According to LDA, InScSe2 (space group P63/mmc) (+1% (0001) biaxial strain) (remark: doubtful: the gap is so narrow that the bands may be crossed or inverted) has a computed smallest direct gap of 0.774 eV. According to PBEsol, cubic ZnTe (applied [001]–[110] shear of +1.5%) has a lowest optical phonon at the zone centre (negative if imaginary) of 184.4 cm⁻¹. According to PBEsol, GaAl4N5 (space group R3m) has a hole mass (harmonic mean over directions) of 0.682 m_e, a shear modulus (Hill average) of 115.5 GPa, a Young's modulus (Hill average) of 290.2 GPa, an elastic constant C11 of 392.1 GPa and an elastic constant C12 of 119.7 GPa. At the PBEsol level, TiSiO4 (space group Cmmm) (remark: doubtful: two programs disagree under PBEsol) shows a static dielectric constant of 128.6. Experiment gives Ti0.5Si0.5O2 (alloy) a static permittivity of 23 (sol-gel film calcined at 600 C, 0.5 kHz to 13 MHz, approximate). At the r2SCAN level, CuGdOSe (space group P4/nmm) (uniaxial strain ε = +0.75% along [100]) shows a volume of 16.7 Å³/atom. According to r2SCAN, alpha-Sr2VO4 (space group I4/mmm) (+2.4% biaxial strain in the (100) plane) has a volume of 13.5 Å³/atom. As measured, unstrained Sr2VO4 (I4/mmm) has a volume of 13.22 Å³/atom (diffraction). At the PBEsol level, ZrSc2Al (space group P4/mmm) shows an elastic constant C13 of 67.60 GPa, an elastic constant C33 of 96.34 GPa, an elastic constant C44 of 78.80 GPa, a Drude plasma energy (mean over directions) of 3.727 eV, a Drude plasma energy (in the basal plane) of 4.032 eV and a Drude plasma energy (along c) of 3.024 eV. At the optB88-vdW level, MoPd3Se5 (space group R3) shows a computed band gap of 0.00 eV. At the r2SCAN level, LiGaSSe (space group I212121) shows an electron effective mass of 0.32 m_e. At the PET-MAD-S 1.6 (machine-learned potential) level, Ni2Al3 (space group Immm) (+1% (100) biaxial strain) shows an energy relative to the unstrained cell of 2.032 meV/atom and a mean in-plane stress, positive in tension of 2.378 GPa. According to PBEsol, In3GaSbPAs2 (space group Cm) has a volume of 27.5 Å³/atom. At the r2SCAN level, PbZnSeTe (space group P3m1) (on the lattice of CdZnSeTe) (remark: without LO-TO splitting) shows a highest zone-center phonon of 246 cm-1. At the r2SCAN level, TiTaSi4 (space group Cm) shows a density of 5.983 g/cm³, a mean distance to the nearest neighbour of 2.561 Å, a lattice constant a of 9.440 Å, a lattice constant b of 2.753 Å, a lattice constant c of 8.170 Å and a β of the conventional cell of 116.9 °. According to PET-OMAD-S (machine-learned potential), Ru2MoTi3 (space group Cmmm) (remark: without LO-TO splitting) has a highest zone-center phonon of 282 cm-1. According to HSE06+D3(BJ), VN2S6 (space group R3) (+2.25% (0001) biaxial strain, out-of-plane dimension fixed) has a density of states within about 0.2 eV of the Fermi level of 0.289 states/eV per atom, an energy relative to the unstrained cell of 8.624 meV/atom and a mean in-plane stress, positive in tension of 3.716 GPa. According to PBEsol+DMFT, ZnNi4Sc (space group F-43m) has a largest lasting moment of a d shell in the paramagnet of 0.088 μB, a largest instantaneous moment of a d shell of 0.992 μB and a mass enhancement of the quasiparticles of 1.508.